Simulation summary

Crystal; Symmetry; System; Theory; Remark; Result; experimental value
magnesium silicon nitride; P3m1; -; DFT (PBE); -; atomic volume 11.1 Å^3/atom; -
2H-carborundum; -; -; LAK; -; atomic volume 10.4 Å^3/atom; volume 10.34 Å³/atom (diffraction)
Tl2As2HfS6; P-3; -; optB88-vdW; -; me* 1.01 m_e; -
bismuth(III) fluoride; Pnma; -4.5% biaxial strain in the (001) plane, other dimensions held; DFT (PBE); -; "mean nearest-neighbour distance 2.261 Å; minimum first-shell distance around F 2.226 Å; distance from F to its farthest first-shell neighbor 2.914 Å"; -
AgAs2CaCo; I-4m2; -1.5% biaxial strain in the (001) plane; SevenNet-l3i5 (machine-learned potential); -; atomic volume 18.9 Å^3/atom; -
Zr4In2BO; P-3m1; at 8 GPa; DFT (PBEsol); -; atomic volume 17.1 Å^3/atom; -
CdHgPBr; Pmm2; at 6 GPa; SevenNet-l3i5 (machine-learned potential); doubtful: it relaxed to a cell whose proportions differ from the given one's by over 8%; atomic volume 27.0 Å^3/atom; -
cadmium iron oxide; I41/amd; +3% shear strain between [110] and [001]; DFT (PBEsol); -; "max. atomic spin moment ms 3.656 Bohr magnetons; E(ε) − E(0) 1.869 meV atom⁻¹; τ 1.737 GPa"; -
CuMnS7V2; C2; -; vdW-DF-C09; -; magnetization M 0.35 Bohr magnetons per atom; -
Na2MnSiO5; P4/nmm; -; r2SCAN meta-GGA; -; max. atomic spin moment ms 2.740 Bohr magnetons; -
nickel monosilicide; P63/mmc; -; r2SCAN meta-GGA; doubtful: it includes the strain energy of another functional's geometry; total energy with respect to the Pmmn structure 38.58 meV atom⁻¹; -
rutile germanium(IV) oxide; -; +1.6% uniaxial strain along [100]; rigid-ion Morse (force field); -; atomic volume 9.5 Å^3/atom; unstrained GeO2 (P42/mnm): volume 9.20 Å³/atom (diffraction)
HfS2Se6Sn3; -; 2D sheet, +1.5% biaxial strain in its plane; DFT (PBE); -; valence band maximum below the vacuum level 6.08 eV; -
hafnium(IV) oxide; Pca21; -; DFT (PBEsol); -; hole effective mass (harmonic mean over directions) 1.918 m_e; -
Bi2SeTe2; -; 2D sheet, +0.8% biaxial strain in its plane; DFT (PBEsol); -; me* 0.09 m_e; -
lanthanum copper oxysulfide; P4/nmm; +1% biaxial strain in the (110) plane; DFT (PBE); -; calculated lowest direct band-gap energy E_dir 1.694 eV; unstrained LaCuOS (tetragonal layered LaCuOS-type, P4/nmm): band gap 3.14 eV (powder, optical absorption edge)
H6KLaZn; P3m1; +4.5% shear strain between [0001] and [1-100]; r²SCAN+D3(BJ)-ATM; -; "lowest optical phonon frequency at Γ (imaginary shown as negative) 108.9 1/cm; one-third of the trace of the high-frequency dielectric tensor 5.957"; -
HgCdSeTe; Pmm2; -; PET-MAD-S 1.6 (machine-learned potential); -; E_form -0.44 eV per atom; -
BeInN; P21/c; -; PET-MAD-S 1.6 (machine-learned potential); without LO-TO splitting; maximum zone-center phonon frequency (no LO-TO splitting) 1066 1/cm; -
O4SnTe; Cmmm; -; MACE-MPA-0+D3(BJ) (machine-learned potential); -; lowest optical phonon frequency at Γ (imaginary shown as negative) -113.3 1/cm; -
Sr2Zr2O3Se3; Pmmm; -; DFT (PBE); -; E_form -2.15 eV per atom; -
Bi2Te4Zn; -; 2D sheet; HSE06@PBE; -; valence band maximum below the vacuum level 5.20 eV; -
AsGa2In2P3; Pmm2; +2% uniaxial strain along [100]; PET-OMAD-S (machine-learned potential); -; atomic volume 23.5 Å^3/atom; -
BaO3Ta; Pm-3m; -1.5% biaxial strain in the (111) plane; DFT (PBE); -; "E(ε) − E(0) 5.574 meV atom⁻¹; average in-plane normal stress (+ tensile, − compressive) -4.195 GPa"; -
Ge3Si3N8; R-3m; +1.5% biaxial strain in the (0001) plane; DFT (PBE); doubtful; E(ε) − E(0) 7.901 meV atom⁻¹; -
Fe2MnNi3; Pmma; -0.75% uniaxial strain along [001]; MEAM (force field); -; "E(ε) − E(0) 0.385 meV atom⁻¹; uniaxial normal stress (compression negative) -1.419 GPa"; -
O6TiZr2; Immm; at 5 GPa; DFT-LDA; -; "length of lattice vector a 3.495 Å; length of lattice vector b 4.916 Å; unit-cell parameter c 10.36 Å; theoretical density 6.088 g/cm3; mean nearest-neighbour distance 2.087 Å; minimum first-shell distance around Ti 2.061 Å"; -
HfO8Zr3; Amm2; -; r2SCAN meta-GGA; -; me* 0.87 m_e; -
NbO10Ta2V; Pm; -; MACE-MPA-0 (machine-learned potential); without LO-TO splitting; maximum zone-center phonon frequency (no LO-TO splitting) 851 1/cm; -
MoS4W; P-6m2; -; rev-vdW-DF2; -; lowest optical phonon frequency at Γ (imaginary shown as negative) 28.73 1/cm; -
TaNbV3Mn; R3m; +2% biaxial strain in the (0001) plane; DFT (PBE); -; strain perpendicular to the (0001) plane -2.032 %; -
N3NbTa2; P-62m; at 2 GPa; r2SCAN meta-GGA; -; density of states at the Fermi energy 0.102 states/eV per atom; -